Simulation summary

According to HSE06@PBE, CaO₃Sn (space group R3m, #160) (under 8 GPa) has a calculated band gap of 4.3 eV. Experimentally, CaO3Sn (Pnma) at ambient pressure has a band gap of 4.4 eV (powder, diffuse reflectance).
At the GGA-PBEsol level, Si2GeN4 (space group P21/m) (-1% uniaxial strain along [010]) shows a lowest optical phonon at the zone centre (negative if imaginary) of 136.3 cm⁻¹.
According to PBE+D3, cubic AlP has a mean electron mass of 0.32 m_e.
At the rev-vdW-DF2 level, IrS₂ (space group P6₃/mmc, #194) (remark: doubtful: it includes the strain energy of another functional's geometry) shows an energy relative to the Pnma structure of 540.6 meV/atom.
According to HSE06@PBE, O₅WZr (space group Pmm2, #25) has a calculated band gap of 2.9 eV.
At the r2SCAN meta-GGA level, Nb4VSe8 (space group P63/mmc) (at 2 GPa) shows a change in volume of -2.560 %.
At the r2SCAN+D3(BJ)-ATM level, 2H-Se₂W (space group P6₃/mmc, #194) (biaxial ε_∥ = -3.6%, (0001) plane) shows a volume of 20 Å³/atom. When unstrained Se2W (P63/mmc) is measured, the volume is 20.26 Å³/atom (diffraction).
At the GGA-PBE level, Ce₂O₂Te (space group I4/mmm, #139) shows a lattice constant a of 4.046 Å, a lattice constant c of 12.88 Å, a density of 6.929 g/cm³ and a mean distance to the nearest neighbour of 2.583 Å. In the lab, Ce2O2Te (I4/mmm) shows a = 4.071, c = 12.904 Å (diffraction).
At the revPBE level, Na₂O₃Si (space group Cmc2₁, #36) (biaxial ε_∥ = -1.2%, (010) plane) shows a calculated band gap of 4.3 eV.
According to GGA-PBEsol, Al₄BN₆Sc (space group P3m1, #156) has a density of 3.314 g/cm³, a mean distance to the nearest neighbour of 1.824 Å, a lattice constant a of 3.094 Å, a lattice constant c of 14.98 Å and a mean distance from the Sc site to its 4 nearest neighbours of 2.006 Å.
At the GGA-PBEsol level, In2BSb3 (space group Imm2) (-1.2% uniaxial strain along [001]) shows a density of states within about 0.2 eV of the Fermi level of 0.083 states/eV per atom, an energy relative to the unstrained cell of 0.751 meV/atom and a uniaxial stress, positive in tension of -0.699 GPa.
According to GGA-PBEsol, RuCoAl2 (space group Fm-3m) has a density of states within about 0.2 eV of the Fermi level of 0.519 states/eV per atom and a mean Fermi velocity of 4.651 10⁵ m/s.
According to GGA-PBE, AlGa₂InO₆ (space group R3, #146) has a volume of 10 Å³/atom.
According to DFT-LDA, Ge₂O₈SiSn (space group P2/m, #10) has a mean electron mass of 0.28 m_e.
At the GGA-PBE level, rock salt SeSn shows a volume of 29 Å³/atom. Measurements on it find a volume of 27.27 Å³/atom (diffraction).
According to PBE+D3(BJ), HfTe2 (space group P-3m1) (-1.5% uniaxial strain along [1-100]) has a volume of 28 Å³/atom.
According to r2SCAN meta-GGA, LaScB2O6 (space group R-3) (+0.75% uniaxial strain along [11-20]) (remark: doubtful) has a hole mass (harmonic mean over directions) of 1.902 m_e.
At the DFT-LDA level, ordered In₀.₅Al₀.₅N (space group P3m1, #156) shows a hole mass (harmonic mean over directions) of 0.425 m_e.
According to Stillinger-Weber (force field), ordered HgSe₀.₂₅Te₀.₇₅ (space group R3m, #160) has a shear modulus (Hill average) of 15.23 GPa, a Young's modulus (Hill average) of 41.00 GPa, an elastic constant C11 of 66.84 GPa, an elastic constant C12 of 34.56 GPa, an elastic constant C13 of 31.90 GPa and an elastic constant C33 of 68.97 GPa.
According to PBE+D3(BJ), hexagonal CdTe has a volume of 35 Å³/atom. When CdTe (F-43m) is measured, the volume is 34.01 Å³/atom (diffraction).
According to GGA-PBE, O₂V (space group P4₂nm, #102) (remark: not the ground state) has a net moment of 0.0 μB/atom.
At the rev-vdW-DF2 level, C₅Si₄Zr₂ (space group R-3m, #166) shows a density of states within about 0.4 eV of the Fermi level of 0.211 states/eV per atom.
According to r2SCAN+rVV10, O₆SbSn₂Ta (space group Amm2, #38) has a mean electron mass of 0.39 m_e.
According to GGA-PBEsol, Co₂NiRuSi₈ (space group Cmmm, #65) (under 7.5 GPa) has a longest distance from Si to its first shell of neighbours of 2.931 Å and a change in volume of -3.627 %.